{"formula": "W", "sg": "Im-3m", "case": "(110) surface, 6.8 Å film", "xc": "LDA", "theoretical bandgap energy [eV]": 0.00, "experiment": "bulk W (Im-3m): band gap 0 eV (a metal, no gap)"}
{"formula": "ordered MnGa0.5Al0.5", "sg": "Pmmm, orthorhombic", "xc": "PET-OMat-S (machine-learned potential)", "remark": "without LO-TO splitting", "maximum zone-center phonon frequency (no LO-TO splitting) [1/cm]": 319}
{"formula": "Bi2GeSe2Te2", "sg": "R3m, rhombohedral", "case": "neutral Te antisite on the Se site (Te_Se) (6-fold site), 28-atom cell", "xc": "rev-vdW-DF2", "theoretical maximum bandgap in the neighbourhood of the Fermi energy [eV]": 0.385, "theoretical gap between the highest occupied and lowest unoccupied levels [eV]": 0.385}
{"formula": "ordered Hf1.5Zr0.5CN", "sg": "I4/mmm, tetragonal", "case": "O replacing N (O_N), 1 in 8", "xc": "PBEsol", "ΔE_sub [eV]": -1.54}
{"formula": "GaHf2Sb3", "sg": "P-4m2, tetragonal", "case": "Zn replacing Ga (Zn_Ga), 1 in 4", "xc": "PBEsol", "mean density of states in a window of roughly ±0.4 eV centred on E_F [states/eV per atom]": 0.392}
{"formula": "(11-20) AlCInO surface", "sg": "P3m1, trigonal", "case": "8.5 Å film", "xc": "PBE", "E_vac − E_F [eV]": 4.28}
{"formula": "N3TaW2", "sg": "P-6m2, hexagonal", "case": "neutral Ta antisite on the W site (Ta_W), 24-atom cell", "xc": "PBE", "average outward displacement of the defect's nearest neighbors [angstrom]": 0.003, "displacement d_max of the most displaced host atom [angstrom]": 0.030}
{"formula": "(001) BFe surface", "sg": "Pnma, orthorhombic", "case": "5.9 Å film", "xc": "PBE", "remark": "doubtful: it includes the strain energy of another functional's geometry", "E_surf [J m-2]": 2.72}